At the DFT (LDA) level, CdSnTe3 (space group R3m) shows a calculated bandgap of 0.00 eV. As measured, Cd (P63/mmc) has a band gap of 0 eV (a metal, no gap). According to DFT-PBE, face-centered cubic Cd has a calculated bandgap of 0.00 eV. Experiment gives bulk Sb2Te3 (rhombohedral, R-3m) a band gap of 0.3 eV. According to hybrid DFT (HSE06), a sheet of Sb2Te3 (space group R-3m) (3 layers) has a calculated bandgap of 0.42 eV. At the DFT (r2SCAN) level, Cd2Pt (space group #225) shows a calculated bandgap of 0.00 eV. At the DFT (LDA) level, HfSO5 (space group Pnma) shows a calculated bandgap of 3.90 eV. According to HSE06@PBE, TlGeF3 (space group #11) has a calculated bandgap of 4.19 eV. When WMoS2Se2 (alloy, P63/mmc) is measured, the optical gap is 1.74 eV (nanostructure, UV-Vis absorbance). According to HSE06@PBE, a sheet of WMoS2Se2 (space group Cm) (3 layers) has a calculated bandgap of 1.56 eV. Measurements on InAs (wurtzite, P63mc) find a band gap of 0.48 eV (nanostructure, 10 K, polarized photocurrent spectroscopy). At the hybrid DFT (HSE06) level, 2H-InAs shows a calculated bandgap of 0.47 eV. At the DFT (LDA) level, Ga3In3As2P3Sb (space group #6) shows a calculated bandgap of 0.00 eV. According to DFT-PBEsol, the (11-20) face of Zn4MgS4Se (space group #160) (thickness t = 7.7 Å) has a calculated bandgap of 2.42 eV. In experiments on bulk Nb2AlC (MAX phase, P63/mmc), the band gap is 0 eV (a metal, no gap). According to DFT (r2SCAN), the (10-10) surface of Nb2AlC MAX phase (space group P63/mmc) (13.4 Å film) has a calculated bandgap of 0.00 eV. At the optB88-vdW level, ZrHf2S4Te2 (space group #12) shows a calculated bandgap of 0.39 eV. According to HSE06@PBE, NaLiMgC2O6 (space group R3) has a calculated bandgap of 6.31 eV. According to DFT (r2SCAN), a (110)-oriented film of W (with a thickness of about 13 Å) has a calculated bandgap of 0.00 eV. When bulk NbP (I41md) is measured, the band gap is 0 eV (a metal, no gap). At the WC level, the (110) face of NbP (space group #109) (thickness t = 8.2 Å) shows a calculated bandgap of 0.00 eV. According to DFT (LDA), a (100)-oriented film of Al3Li (with a thickness of about 10 Å) has a calculated bandgap of 0.00 eV. According to DFT (r2SCAN), the (11-20) face of Al2InN2P (space group #156) (thickness t = 5.2 Å) has a calculated bandgap of 0.81 eV. At the DFT-PBE level, SrCaGe (space group Pnma) shows a calculated bandgap of 0.46 eV. At the HSEsol level, Al2PAs (space group #31) shows a calculated bandgap of 1.98 eV. At the optB86b-vdW level, ZnYCsTe3 (space group #63) shows a calculated bandgap of 1.38 eV. At the DFT-PBE level, the (11-20) face of ZnScInO4 (space group #160) (thickness t = 6.8 Å) shows a calculated bandgap of 1.94 eV. At the rSCAN level, Cd2TeSe (space group P-4m2) shows a calculated bandgap of 0.81 eV. At the PBE0@PBE level, the (0001) surface of beta-Ge3N4 (space group P63/m) (4.7 Å film) shows a calculated bandgap of 2.08 eV. According to HSE06@PBE, AlGaN2 (space group #156) has a calculated bandgap of 3.99 eV.